formula, symmetry, system, theory, result, experiment
MoTe2, -, 2D sheet, PBEsol, mean 2D Young's modulus 88.17 N/m, -
Sn3N4, "I-43d, No. 220", -, PBE, shear modulus (VRH average) 43.66 GPa; isotropic Young's modulus in the Voigt–Reuss–Hill (VRH) scheme 111.1 GPa; relative total energy (P63/m phase taken as zero) 22.62 meV/atom; isotropic Poisson ratio (VRH) 0.273; empirical Vickers hardness estimate 6.593 GPa, "Sn3N4 (γ, spinel, Fd-3m): shear modulus 64 GPa (nanoindentation), Vickers hardness 11 GPa"
VPtSi, "F-43m, No. 216", -, r2SCAN, net magnetization 0.33 μ_B/atom, -
YHg, "Pm-3m, No. 221", "(001) biaxial strain, ε = +2%", rSCAN, volume per atom 25.9 Å3/atom, unstrained YHg (Pm-3m): volume 24.96 Å³/atom (diffraction)